Simulation summary

With MACE-MPA-0 (machine-learned potential), we obtain for VFe$_5$Sn$_2$Ge$_2$ [Cm] an energy of formation of -0.04 eV per atom.
Calculations on Ga3PSb2 [Imm2] with DFT-PBEsol yield a bulk modulus of 61 GPa.
With DFT-PBE, we obtain for B2 NiAl [Pm-3m] a density of states within about 0.2 eV of the Fermi level of 0.423 states/eV per atom, a shear modulus (Hill average) of 72.05 GPa, a Young's modulus (Hill average) of 187.9 GPa, an elastic constant C11 of 205.5 GPa, an elastic constant C12 of 136.8 GPa and an elastic constant C44 of 117.7 GPa. When it is measured, the shear modulus is 71.5 GPa (polycrystal, 295 K), the Young's modulus is 184 GPa (293 K), the C11 is 199 GPa, the C12 is 143.2 GPa (B2) and the C44 is 116 GPa.
With WC, we obtain for ScInN2 [P4/mmm] an energy of formation of -0.90 eV per atom.
Calculations on InGaO$_3$ [R$\bar{3}$] with MACE-MPA-0 (machine-learned potential) yield an elastic constant C44 of 66.25 GPa, a Poisson's ratio (Hill average) of 0.316, a longitudinal speed of sound in a polycrystal of 6.313 km/s, a transverse speed of sound in a polycrystal of 3.272 km/s and an elastic Debye temperature of 482.6 K.
Calculations on ordered K$_{0.5}$Li$_{0.5}$Ta$_{0.5}$Nb$_{0.5}$S$_3$ [R3] with PBE0@PBE yield a calculated smallest direct gap of 2.109 eV.
With r²SCAN+D4, we obtain for AgMg$_2$GaSe$_4$ [Pmn2$_1$] a volume of 25.3 Å³ per atom.
Calculations on SnWS2Se2 [P3m1] with rev-vdW-DF2 yield a volume of 22.1 Å³ per atom.